- Co5Al7 (Amm2): HSE06 calculated E_g 0.00 eV
- Ru₃Mn₈Nb (P3m1): HSEsol calculated E_g 0.00 eV
- In₆N₅As (P31m), uniaxial [112̄0] strain of -1.6%: vdW-DF-cx calculated E_g 0.00 eV
- Ir₈HfMg₃ (P3m1): HSE06 calculated E_g 0.00 eV
- MoSe₂ (P4₂/mnm): PBEsol calculated E_g 0.00 eV; vs experiment: MoSe2 (2H, P63/mmc): band gap 1.1 eV (indirect, bulk)
- AgIn₂Sb (Amm2): LDA calculated E_g 0.00 eV
- TaSn₂FeO₈ (Immm): HSE06 (remark: not the ground state) calculated E_g 3.40 eV
- Zn₂Rh₄TiGe (P4/mmm), P4/mmm ordered phase, 33% dissimilar pairs: HSE06 calculated E_g 0.00 eV
- Mo₄Cr₂Ta₃ (P3̄m1), uniaxial [11̄00] strain of +2.25%: optB88-vdW calculated E_g 0.00 eV
- C₂P₂O₆S₂ (C2/c), pressure: 6 GPa: HISS+SOC calculated E_g 3.21 eV
- Zr₂Hf₂Se₇Te (Cm), uniaxial [001] strain of +1%: r2SCAN+D3(BJ) (remark: doubtful: the gap is so narrow that the bands may be crossed or inverted) calculated E_g 0.11 eV
- coesite (SiO₂): DD-RSH-CAM calculated E_g 10.43 eV; vs experiment: SiO2 (amorphous, fused silica): band gap 9.0 eV (298 K)
- Sb₇O₅F₁₁ (C2), pressure: 7.5 GPa: HSE06 calculated E_g 4.85 eV
- Zn₂HgCd₂Te₅ (I4̄m2): HSE06 calculated E_g 1.45 eV
- MgHgZnSe3 (Imm2): LDA calculated E_g 0.73 eV
- Zr₂CaBaO₆ (P4/mmm): evGW0@r2SCAN calculated E_g 5.23 eV
- ordered MnGa₀.₂Al₀.₈ (P4/mmm): LDA calculated E_g 0.00 eV
- Cu₂BaS₂ (I4/mmm): PBE0 calculated E_g 1.54 eV; vs experiment: Cu2BaS2 (phase not stated): band gap 2.3 eV
- C₄H₄N₈O₂ (P2₁/c): r2SCAN calculated E_g 2.51 eV
- Ni₄CoFe₂ (Imm2): HSE12s calculated E_g 0.00 eV
- Al₃Ni (P6₃/mmc), lattice parameters set to IrAl₃ values: PBEsol+DMFT calculated E_g 0.00 eV; vs experiment: unstrained Al3Ni (Pnma): band gap 0 eV (metallic, no gap)
- RuW₄Ta₅ (P4/mmm): HSE06 calculated E_g 0.00 eV
- α-PbO2-type SnO2 (Pbcn), -4.5% biaxial strain in the (100) plane: DSH calculated E_g 4.29 eV; vs experiment: SnO2 (Pbcn): band gap 3.74 eV (film, optical transmission)
- CSe₂ (Pbcn): rVV10 calculated E_g 1.70 eV